Simulation summary

Zn36Nd6Ba11Na in Imm2, No. 44 / DFT-r2SCAN / average volume per atom: 24.9 Å³ per atom
Sn2CuYLi4 in R3m, No. 160 / DFT-r2SCAN / average volume per atom: 17.9 Å³ per atom
YRu3B2 in P6/mmm, no spin / DFT-r2SCAN / average volume per atom: 13.1 Å³ per atom; vs experiment: YRu3B2 (P6/mmm): volume = 13.13 Å³/atom (diffraction)
rock-salt ZrB / DFT-PBE / average volume per atom: 14.7 Å³ per atom